Computed values

At the MACE-MPA-0 (machine-learned potential) level, Ta2SnO6 (No. 12) (under biaxial strain of -2.4% in the (001) plane) shows a volume per atom of 14.6 Å3/atom. Measurements on unstrained Ta2SnO6 (Cc) find a volume of 12.85 Å³/atom (diffraction).

According to r2SCAN meta-GGA, Sr3Ni2O5 (No. 65) has a volume per atom of 13.6 Å3/atom.

According to r²SCAN+D4, SiH3F (P21/c) has a volume per atom of 12.8 Å3/atom.

According to r²SCAN+D3(BJ), SnHBr3 (No. 173) has a volume per atom of 32.0 Å3/atom.

According to CHGNet 0.3.0 (machine-learned potential), Ag5Pd3Al (No. 44) (under biaxial strain of -2.4% in the (010) plane) has a volume per atom of 16.6 Å3/atom.

According to MS0, CaCd3Se2Te2 (No. 156) has a volume per atom of 34.0 Å3/atom.

According to r²SCAN+D3(BJ)-ATM+SOC, C14H24Ge2 (No. 12) has a volume per atom of 9.8 Å3/atom.

At the HSE06 hybrid DFT level, ordered W1.5Mo1.5Ni (No. 99) shows a volume per atom of 14.3 Å3/atom.

According to r2SCAN meta-GGA, La5AgS8 (I-4) (-0.8% biaxial strain in the (100) plane) has a volume per atom of 23.5 Å3/atom.

According to PET-MAD-S 1.6 (machine-learned potential), Sn4AlC2Se (No. 187) has a volume per atom of 18.8 Å3/atom.

At the DFT (PBEsol) level, PdSn6 (P4/mmm) shows a volume per atom of 24.8 Å3/atom.

According to r²SCAN+D3(BJ), Ga4SnSb2Te (No. 42) (under biaxial strain of +1.6% in the (001) plane) has a volume per atom of 29.4 Å3/atom.

At the HSE06 hybrid DFT level, Ta8Co2AlGa (No. 89) (under biaxial strain of -2% in the (001) plane) shows a volume per atom of 15.8 Å3/atom.

According to DFT (PBEsol), Cu2ZnGeSTe3 (No. 8) (under biaxial strain of +2.4% in the (001) plane) has a volume per atom of 24.7 Å3/atom.

At the PET-MAD-S 1.6+D3(BJ) (machine-learned potential) level, CaAt2 (No. 164) (under biaxial strain of +1% in the (0001) plane) shows a volume per atom of 42.5 Å3/atom.

At the DFT (PBEsol) level, Mg4Pt3Hg (No. 123) shows a volume per atom of 16.3 Å3/atom.

According to MACE-MPA-0 (machine-learned potential), NaLu2NbO6 (R3) (R3 order with 12% unlike pairs) has a volume per atom of 14.1 Å3/atom.

At the r2SCAN meta-GGA level, CrGa (No. 4) shows a volume per atom of 14.7 Å3/atom. In the lab, CrGa (R-3m) shows a volume of 13.78 Å³/atom (diffraction).

According to DFT (PBEsol), Ba5Bi2OSe (No. 123) has a volume per atom of 36.6 Å3/atom.

According to HSE06 hybrid DFT, TaW7 (No. 71) has a volume per atom of 16.0 Å3/atom.

At the PET-OMAD-S+D3(BJ) (machine-learned potential) level, Ag4Cl2IBr (No. 82) shows a volume per atom of 27.2 Å3/atom.

According to DFT (PBEsol), ordered Ta0.375Nb0.625N (No. 156) has a volume per atom of 10.6 Å3/atom.

According to r2SCAN meta-GGA, AgAlIBr3 (No. 1) has a volume per atom of 35.3 Å3/atom.

At the PET-OMat-S (machine-learned potential) level, Fe3CoPtNi (No. 99) shows a volume per atom of 12.4 Å3/atom.

At the DFT (PBEsol) level, Ti6N6TeS2 (No. 162) shows a volume per atom of 12.6 Å3/atom.

At the MACE-MPA-0 (machine-learned potential) level, Ca2SiTe4 (No. 74) (Imma ordering, 46% unlike pairs) shows a volume per atom of 30.5 Å3/atom.

At the r2SCAN meta-GGA level, pyrite-type PtN2 (+1.5% uniaxial strain parallel to [001]) shows a volume per atom of 9.4 Å3/atom.

According to SevenNet-0 (machine-learned potential), FeCo5Ga4 (No. 123) (under biaxial strain of +0.8% in the (100) plane) has a volume per atom of 12.0 Å3/atom.

At the r2SCAN meta-GGA level, Fe2Ru9Au (No. 123) (remark: doubtful) shows a volume per atom of 13.7 Å3/atom.

At the sX-LDA level, Mg2Ga2S5 (P-3m1) (-1% biaxial strain in the (0001) plane) shows a volume per atom of 19.0 Å3/atom.

At the r2SCAN meta-GGA level, Zn3STe2 (C222) (-2.25% biaxial strain in the (001) plane) shows a volume per atom of 22.4 Å3/atom.

At the MACE-MPA-0 (machine-learned potential) level, Ni2N (P42/mnm) shows a volume per atom of 9.4 Å3/atom.